TiMoMn4 [F-43m] was studied in r2SCAN meta-GGA, where its volume equals 14.0 Å³ per atom.

MgTi2 [I4/mmm] (non-spin-polarized) was studied in r2SCAN meta-GGA, where its volume equals 18.8 Å³ per atom.

Within r2SCAN meta-GGA, CaPd5C3 [P-3] is found to have a volume of 14.1 Å³ per atom.

Within r2SCAN+U+rVV10, orthorhombic molybdenum hexafluoride (non-spin-polarized) is found to have a volume of 13.4 Å³ per atom. Measurements on MoF6 (Pnma) find a volume of 14.16 Å³/atom (diffraction).

titanium nitride fluoride [P3m1] was studied in rev-vdW-DF2, where its volume equals 12.7 Å³ per atom.

Within r2SCAN+U, V3SiO6 [I41/amd] is found to have a volume of 10.5 Å³ per atom.

Within r2SCAN+rVV10, MoNi3As3 [Pbam] is found to have a volume of 14.1 Å³ per atom.

Within r2SCAN meta-GGA, KGd2Cl4 [C2/m] is found to have a volume of 27.0 Å³ per atom.